First-principles data

Calculations on ordered Cs0.5Na0.5Cl (R-3m, #166) ((0001) in-plane biaxial strain of +3%) with DFT-PBE (remark: without LO-TO splitting) yield a highest optical phonon frequency at Γ of 147 cm^-1. With HSE06@PBE, we obtain for a 2D sheet of WS2 (at the lattice parameters of WSe2) a computed bandgap of 1.37 eV. With DFT-PBE, we obtain for Cu3NbSe2S2 (Cmm2, #35) a mean atomic volume of 22.3 Å3/atom. Calculations on Sc3YIn2Ga3As9 (P31m, #157) with MACE-MPA-0 (machine-learned potential) yield an isotropic shear modulus μ (Hill approximation) of 25.69 GPa, a VRH Young's modulus of 68.90 GPa, an elastic modulus C11 of 105.0 GPa, an elastic modulus C12 of 50.70 GPa, an elastic modulus C13 of 56.86 GPa and an elastic modulus C33 of 113.4 GPa. With DFT (LDA), we obtain for CrN (P-6m2, #187) (at the lattice parameters of WN) a net magnetic moment μ of 0.07 μB per atom. With PET-OMat-S (machine-learned potential), we obtain for GaAlAsSb (R3m, #160) a lowest zone-center optical phonon frequency (negative if imaginary) of 56.42 cm^-1. With DFT (LDA), we obtain for Cu2Si (P63/mmc, #194) (under an applied pressure of 6 GPa) a density of states N(E) averaged over approximately EF ± 0.2 eV of 0.267 states/eV per atom. With DFT-PBEsol, we obtain for a sheet of ZrS2 an E_vac − E_VBM of 6.37 eV. Calculations on LiFePO4 (Fdd2, #43) with DFT-PBEsol yield a ρ of 3.663 g/cm³, a mean NN distance of 1.690 Å, a unit-cell parameter a of 5.616 Å, a lattice parameter b of 11.11 Å, a lattice parameter c of 9.170 Å and a shortest distance between iron and a neighbouring atom of 2.004 Å. In experiments on LiFePO4 (olivine, Pnma), the density is 3.6 g/cm³ (theoretical (X-ray) density). Calculations on RhPtAl2 (P4/mmm) (-1.5% biaxial strain in the (001) plane) with PW91 yield a mean atomic volume of 14.0 Å3/atom. Calculations on YGaO3 (P3m1, #156) with RPBE (remark: doubtful: it relaxed to a cell whose proportions differ from the given one's by over 8%) yield a bulk elastic modulus of 36 GPa. With DFT-r2SCAN, we obtain for AuAg9In2 (Cmmm) (+1.6% uniaxial strain along [100], other dimensions held) (remark: doubtful) an E_strain of 2.236 meV/atom. With PET-OMat-S+D3(BJ) (machine-learned potential), we obtain for Al2PAs (Cm) (remark: without LO-TO splitting) a highest optical phonon frequency at Γ of 435 cm^-1. Calculations on NbMoPt6 (P-6m2, #187) (uniaxially strained by -2% along [0001]) with optB88-vdW yield a mean atomic volume of 15.7 Å3/atom. Calculations on a 2D sheet of GeSe with HSE06@PBE yield a computed Eg (direct) of 1.540 eV. With DFT-PBEsol, we obtain for PbCdS2 (Pmn21) a ρ of 6.752 g/cm³, a mean NN distance of 2.691 Å, a unit-cell parameter a of 3.875 Å, a lattice parameter b of 7.093 Å, a lattice parameter c of 6.867 Å and a mean distance between the S site and its first-shell neighbors of 2.820 Å. With GFN1-xTB (tight binding), we obtain for YTi3N4 (Pm-3m) a mean atomic volume of 9.1 Å3/atom. Calculations on ordered Ga0.25Al0.75As (Amm2, #38) with DFT-PBEsol yield a mean atomic volume of 22.9 Å3/atom. Calculations on B20 RuSi with DFT-PBEsol yield a ρ of 8.314 g/cm³, a mean NN distance of 2.380 Å, a unit-cell parameter a of 4.690 Å and an average distance from the Ru site to its 7 nearest neighbors of 2.520 Å. In the lab, it shows a density of 8.3 g/cm³ (cubic, T^4) and a = 4.703 Å (FeSi type). Calculations on LiFeBiNbO6 (Pm, #6) (at the lattice parameters of LiScBiNbO6) with DFT-PBEsol yield a density of states N(E) averaged over approximately EF ± 0.2 eV of 0.154 states/eV per atom, a degree of spin polarisation around EF of -44.67 % and a maximum local spin moment of 3.845 μB. Calculations on wurtzite InN (P63mc) (+1% biaxial strain in the (0001) plane) with DFT (LDA) (remark: doubtful: it includes the strain energy of another functional's geometry) yield an E_strain of 4.393 meV/atom. Calculations on TiWO5 (Amm2, #38) ((100) in-plane biaxial strain of -1.5%) with PET-OMat-S (machine-learned potential) yield an E_strain of 9.181 meV/atom and an avg. in-plane stress (+ = tension) of -7.592 GPa. With DFT-PBE, we obtain for a 2D sheet of CdAs2SnS6 (at the lattice parameters of CdP2SnS6) an electron affinity χ of 4.54 eV. With DFT-PBEsol, we obtain for SnGeSiSe6 (P2, #3) a unit-cell parameter a of 6.832 Å, a lattice parameter b of 7.593 Å, a lattice parameter c of 6.960 Å, a ρ of 3.622 g/cm³, a mean NN distance of 2.352 Å and a conventional unit cell angle β of 118.3 degrees. With DFT-PBE, we obtain for CaZrNi6Si4 (P6/mmm, #191) a mean atomic volume of 13.7 Å3/atom. Calculations on CuMnCl4 (Cmmm, #65) with DFT-PBE (remark: doubtful: it relaxed to a cell whose proportions differ from the given one's by over 8%; without LO-TO splitting) yield a highest optical phonon frequency at Γ of 283 cm^-1. With DFT-PBEsol, we obtain for Ca2TiTaO6 (P4/mmm, #123) a mean atomic volume of 12.1 Å3/atom. With HSE06@PBE, we obtain for In2Ga2SSe3 (P3m1) a computed Eg (direct) of 1.266 eV. Calculations on BaSi2 (P6/mmm, #191) (under an applied pressure of 0.5 GPa) with DFT-PBE yield a lowest zone-center optical phonon frequency (negative if imaginary) of -48.72 cm^-1. Calculations on InSbNAs (P3m1, #156) (at the lattice parameters of InGaNAs) with r²SCAN+rVV10 yield a density of states N(E) averaged over approximately EF ± 0.2 eV of 0.282 states/eV per atom. With DFT-PBE, we obtain for Nd2Zn3Tl3 (Pmmm, #47) (+1.6% biaxial strain in (010), no Poisson relaxation) a density of states N(E) averaged over approximately EF ± 0.2 eV of 1.317 states/eV per atom, a degree of spin polarisation around EF of 39.18 %, a maximum local spin moment of 3.201 μB, an E_strain of 3.171 meV/atom and an avg. in-plane stress (+ = tension) of 1.341 GPa. Calculations on α-quartz GeO2 (P3221) with DFT-PBE yield a mean atomic volume of 14.4 Å3/atom. In experiments on GeO2 (P3221), the volume is 13.53 Å³/atom (diffraction).